DFT results

crystal & space group & theory & remark & magnetization M [μ_B/atom] & experiment \\
\hline
Cs2KNiF6 & I4/mmm & r2SCAN+U & the magnetic order is undecided & 0.10 & - \\
AuIn2 & R-3m & r²SCAN & - & 0.00 & - \\
NaFeO2 & P3121 & r2SCAN+U & - & 0.00 & NaFeO2 (R-3m): saturation moment per atom 1.25 μB (in a saturating field, pulsed-field magnetization to 25 T) \\
BeAl2TiO6 & P21 & r²SCAN & - & 0.00 & - \\